PET-OMat-S (machine-learned potential) run on WPO4F (C2/c, No. 15) finished: G_Hill = 23.50 GPa, aggregate Young's modulus Y (VRH) = 61.59 GPa, Hill-averaged Poisson ratio = 0.310, polycrystalline longitudinal sound velocity = 4.162 km/s, polycrystalline transverse sound velocity = 2.183 km/s, θD^el = 299.3 K
PET-OMat-S (machine-learned potential) run on Fe5Pt4Ni (P4/mmm), +0.75% uniaxial strain along [001] finished: volume = 12.9 Å3/atom
r2SCAN run on Cd2InSbO6 (R3, No. 146), ε_[0001] = +0.75%, uniaxial finished: volume = 12.6 Å3/atom
r2SCAN run on K2SiAs2 (Ibam, No. 72) finished: electron effective mass = 0.82 m₀
HSE06 run on Ca2ZrPdO6 (Fm-3m, No. 225) finished: enthalpy of formation = -2.37 eV per atom
PET-OMAD-S (machine-learned potential) run on Ag7Cu (C2/m, No. 12) finished: K0 = 119 GPa
r2SCAN run on In3Ga3P5As (P3m1, No. 156), ε_[1-100] = +1%, uniaxial finished: total energy per atom referenced to zero strain = 0.784 meV/atom, stress along the uniaxial loading direction (positive for tension) = 1.103 GPa
HSE06 run on TiCrP8 (C2, No. 5) finished: theoretical band gap Eg = 0.00 eV
OFR2 run on CrCo4Ga3 (P4/mmm, No. 123) finished: volume = 11.3 Å3/atom
PBEsol+DMFT run on Fe3Pt12Al (P4/mmm, No. 123), biaxially strained by +2.25% in the (001) plane, cell otherwise fixed finished: maximum PM-phase persistent d-shell moment = 2.942 μ_B, largest equal-time local magnetic moment of any d shell = 3.071 μ_B
HSE06+D3 run on C18H24N2O4 (P-1, No. 2) finished: theoretical band gap Eg = 1.68 eV
LAK run on BaCaSnAs2 (Cmc21, No. 36) (remark: doubtful: it includes the strain energy of another functional's geometry) finished: enthalpy of formation = -0.91 eV per atom
r²SCAN+SOC run on Y2CoPt (P4/mmm, No. 123) finished: theoretical band gap Eg = 0.00 eV
PBEsol run on PtNi2Cu3 (Amm2, No. 38) finished: volume = 11.7 Å3/atom
PBEsol run on hexagonal NbSi2 finished: polycrystalline transverse sound velocity = 5.104 km/s, θD^el = 688.7 K [experimental value: Debye temperature 688 K (single crystal, from elastic constants by resonant ultrasound spectroscopy)]
MS-B86bl run on Ru3Ge (Pm-3m) (remark: doubtful) finished: volume = 13.8 Å3/atom